Calculated properties

When magnesium mercury aluminum oxide (MgHgAl4O8) (F-43m) is calculated with DFT-LDA (remark: doubtful: it includes the strain energy of another functional's geometry), the enthalpy of formation is -2.9 eV per atom.
We ran DFT (PBEsol) on CoFe intermetallic (R-3m) and found that its enthalpy of formation is 0.1 eV per atom.
We ran DFT-LDA on strontium aluminum tin oxide (SrAl2SnO6) (R32) (remark: doubtful: it includes the strain energy of another functional's geometry) and found that its enthalpy of formation is -2.8 eV per atom.
We ran DFT-LDA on TiSn2S3Se3 (P3m1) (remark: doubtful: it includes the strain energy of another functional's geometry) and found that its enthalpy of formation is -0.7 eV per atom.
When LuAgTa4O12 (P-1) is calculated with DFT (PBE) (remark: doubtful: it includes the strain energy of another functional's geometry), the enthalpy of formation is -2.7 eV per atom.
When ScAlO3 (R3c) is calculated with r2SCAN meta-GGA, the enthalpy of formation is -3.6 eV per atom.
We ran RPBE on Sn2Pb3Si3 (P3m1) and found that its enthalpy of formation is 0.4 eV per atom.
When MnFePtNi intermetallic (Pmmm) is calculated with r2SCAN meta-GGA (remark: doubtful: it includes the strain energy of another functional's geometry), the enthalpy of formation is -0.3 eV per atom.
When Au7In3Sn2Bi3 (P3m1) is calculated with DFT (PBE), the enthalpy of formation is -0.1 eV per atom.
We ran PET-OMat-S (machine-learned potential) on NbSiC2 (P3m1) and found that its enthalpy of formation is 0.1 eV per atom.
We ran PBE+U on Na2Ti4Cr2O13 (C2/m) and found that its enthalpy of formation is -2.9 eV per atom.
We ran TPSS on MoZr2C2N (P3m1) (remark: doubtful: it includes the strain energy of another functional's geometry) and found that its enthalpy of formation is -0.9 eV per atom.
When IrNi2GeSi2 (Pm) is calculated with vdW-DF-cx, the enthalpy of formation is -0.4 eV per atom.
When gadolinium cobalt nickel silicide (Gd2Co2NiSi5) (C2/c) is calculated with PBE+U, the enthalpy of formation is -0.7 eV per atom.
When BiSbS3 (C2) is calculated with PET-OMAD-S (machine-learned potential) (remark: doubtful: it relaxed to a cell whose proportions differ from the given one's by over 8%), the enthalpy of formation is -0.3 eV per atom.
We ran r2SCAN meta-GGA on PdCo5 intermetallic (P-6m2) (remark: doubtful: it includes the strain energy of another functional's geometry) and found that its enthalpy of formation is 0.1 eV per atom.
When GeTa3C3Sn (R3m) is calculated with PET-OMAD-S (machine-learned potential), the enthalpy of formation is 0.4 eV per atom.
We ran DFT (PBE) on ScZrCo2In intermetallic (Cmmm) and found that its enthalpy of formation is -0.3 eV per atom.
When Ga5P2As3 (Imm2) is calculated with DFT (PBEsol), the enthalpy of formation is -0.3 eV per atom.
When magnesium zinc sulfide (MgZn5S6) (R3) is calculated with DFT (PBEsol), the enthalpy of formation is -0.9 eV per atom.
We ran DFT (PBE) on hafnium titanium oxide (Hf3TiO8) (Cmmm) and found that its enthalpy of formation is -3.2 eV per atom.
We ran DFT (PBE) on HfTiO4 (hafnium titanate) (Pmc2_1) (remark: doubtful: it includes the strain energy of another functional's geometry) and found that its enthalpy of formation is -3.2 eV per atom. In the lab, HfTiO4 (orthorhombic alpha-PbO2 type, disordered, Pbcn) shows a formation enthalpy of -2034 kJ/mol (powder, 298 K, oxide-melt solution calorimetry with tabulated oxide enthalpies).
We ran WC on potassium lithium bismuth oxide (KLiBi2O6) (R3) (remark: doubtful: it includes the strain energy of another functional's geometry) and found that its enthalpy of formation is -1.2 eV per atom.
We ran DFT (PBEsol) on gallium copper indium oxide (GaCu2InO4) (C2/m) and found that its enthalpy of formation is -1.3 eV per atom.
We ran PW91 on rocksalt lead(II) selenide and found that its enthalpy of formation is -0.6 eV per atom. When it is measured, the formation enthalpy is -24.6 kcal/mol, or -0.533 eV/atom (298 K).
We ran PET-MAD-S 1.6 (machine-learned potential) on GeBiSbS4 (I-4m2) and found that its enthalpy of formation is -0.2 eV per atom.
When rubidium lithium barium selenide (RbLi2BaSe4) (I4mm) is calculated with DFT-LDA, the enthalpy of formation is -1.2 eV per atom.
We ran DFT (PBE) on GeCO4 (C2) and found that its enthalpy of formation is -1.3 eV per atom.
We ran SevenNet-0 (machine-learned potential) on CoNiCu intermetallic (I4mm) and found that its enthalpy of formation is 0.1 eV per atom.
We ran DFT (PBE) on HfSn3O6 (P4/mmm) (remark: doubtful: it includes the strain energy of another functional's geometry) and found that its enthalpy of formation is -1.8 eV per atom.
When yttrium indium nitride (YIn3N4) (Pmmm) is calculated with DFT (PBE) (remark: doubtful: it includes the strain energy of another functional's geometry), the enthalpy of formation is -0.2 eV per atom.
When gallium aluminum nitride (GaAlN2) (C2/m) is calculated with SCAN (remark: doubtful: it includes the strain energy of another functional's geometry), the enthalpy of formation is -1.0 eV per atom.